HSE06 run on Sc4Au4Sn3Ge (space group P-43m) finished: calculated band gap = 0.37 eV
HSE06 run on Na₂LiTaO₄ (space group Cm) (remark: doubtful: it includes the strain energy of another functional's geometry) finished: energy of mixing ΔE_mix (reference states: Li₃TaO₄ and Na₃TaO₄, both in space group C2/m) = 21.89 meV atom⁻¹
PBEsol run on ordered Y₂As₀.₅Sb₀.₅Bi (space group P2/m) (remark: without LO-TO splitting) finished: highest phonon wavenumber at q = 0 (without LO–TO splitting) = 186 cm⁻¹
PBEsol run on Cu₂HgPbS₂Te₂ (space group Fmm2) finished: bulk modulus B_0 = 57 GPa
PET-MAD-S 1.6 (machine-learned potential) run on SrMg₂As₂ (space group P-3m1) finished: V/N = 25.1 Å^3/atom
PBEsol run on RbCdBiI₆ (space group P312), at a pressure of 4.5 GPa finished: wavenumber of the lowest-lying optical phonon at the Brillouin zone centre (negative if imaginary) = -34.03 cm⁻¹, average high-frequency dielectric constant = 5.715, n_∞ (orientational average) = 2.391, birefringence Δn (n_e − n_o) = -0.085
r²SCAN+rVV10 run on Ni₃As₂O₈ (space group P-1) finished: net magnetization = 0.31 μB per atom
HSE06 run on YGaCO (space group R-3m) finished: calculated E_g (direct) = 2.612 eV
AM05 run on Pd₄Cu (space group I4/mmm) (remark: doubtful) finished: near-Fermi-level density of states (DOS, window half-width ≈ 0.2 eV) = 1.773 states/eV per atom
PBEsol+DMFT run on SrMnGe (space group P4/nmm), -2% strain applied along the [001] axis finished: largest lasting magnetic moment of any d shell in the paramagnetic regime = 2.589 μB, largest instantaneous d-electron local moment = 3.015 μB
MACE-MPA-0 (machine-learned potential) run on MnFeIrSn (space group Pmmm) finished: V/N = 15.0 Å^3/atom
r2SCAN run on anatase TiO₂, +1.6% strain applied along the [001] axis finished: strain energy per atom = 1.065 meV atom⁻¹, σ_uniaxial (tensile > 0) = 1.866 GPa
PBEsol run on SrIrFeB2 (space group I-4m2) (remark: without LO-TO splitting) finished: highest phonon wavenumber at q = 0 (without LO–TO splitting) = 701 cm⁻¹
LDA run on Ta₃Nb₂CN₄ (space group P-6m2) finished: near-Fermi-level density of states (DOS, window half-width ≈ 0.2 eV) = 0.307 states/eV per atom
PBEsol run on omega-phase Ti, -0.75% strain applied along the [0001] axis finished: calculated band gap = 0.00 eV; vs measured: unstrained Ti (hexagonal): band gap 0 eV (a metal, no gap)
GFN1-xTB (tight binding) run on ordered In₀.₈Al₀.₂P₀.₈Sb₀.₂ (space group R3m) finished: wavenumber of the lowest-lying optical phonon at the Brillouin zone centre (negative if imaginary) = -28.67 cm⁻¹
MACE-MPA-0 (machine-learned potential) run on SrNi₂Si₂ (space group I4/mmm), biaxial ε_∥ = -1.2%, (001) plane finished: V/N = 16.8 Å^3/atom
r2SCAN run on FeNiAl₂ (space group P4/mmm) finished: V/N = 11.6 Å^3/atom
HSE06 run on Sr₂PdPtAs₂ (space group Pc) finished: ΔE_f = -1.13 eV per atom
r²SCANh run on SrScAgSe₃ (space group Cmcm) finished: calculated band gap = 1.84 eV
PBEsol run on Ag3PS4 (space group P-43m) (remark: without LO-TO splitting) finished: highest phonon wavenumber at q = 0 (without LO–TO splitting) = 463 cm⁻¹
LDA run on Ba2SrB2O6 (space group R-3m) finished: wavenumber of the lowest-lying optical phonon at the Brillouin zone centre (negative if imaginary) = 96.60 cm⁻¹
AM05 run on FeAu (space group P4/nmm) finished: near-Fermi-level density of states (DOS, window half-width ≈ 0.2 eV) = 0.751 states/eV per atom, average Fermi velocity = 3.966 10⁵ m/s, spin polarization ratio near the Fermi energy = -56.61 %, largest local magnetic moment (spin contribution) = 2.683 μB; vs measured: FeAu (P4/mmm): ordered moment 2.5 μB (film, for Fe)
PBEsol run on SrCuRuGe₂ (space group I-4m2) finished: calculated band gap = 0.00 eV
rVV10 run on SbAs3O4F4 (space group P1) finished: ΔE_f = -1.75 eV per atom
TPSS run on Zr₃MoRh₂ (space group P4/mmm) (remark: doubtful: it includes the strain energy of another functional's geometry) finished: ΔE_f = -0.56 eV per atom
rVV10 run on Ta₂Se (space group P4/nmm), -0.8% strain applied along the [110] axis finished: V/N = 19.7 Å^3/atom; vs measured: unstrained Ta2Se (P4/nmm): volume 18.67 Å³/atom (diffraction)
PBEsol run on Tl₂PdCl₃Br (space group Amm2), +0.8% strain applied along the [001] axis finished: strain energy per atom = 0.107 meV atom⁻¹, σ_uniaxial (tensile > 0) = 0.142 GPa
LDA run on ordered Ba₀.₅Sr₀.₅GaAl (space group P4mm) finished: near-Fermi-level density of states (DOS, window half-width ≈ 0.4 eV) = 0.389 states/eV per atom
r2SCAN run on Co3CuAl4 (space group P4/mmm) finished: ΔE_f = -0.47 eV per atom
r2SCAN run on SrPb₅Te₆ (space group C2/m), at a pressure of 1.5 GPa finished: d_max from Te to its first coordination shell = 3.282 Å, (V − V_0)/V_0 = -3.358 %
PBEsol run on NbTaMo4 (space group Cmm2) finished: elastic Debye temperature θ_D = 399.0 K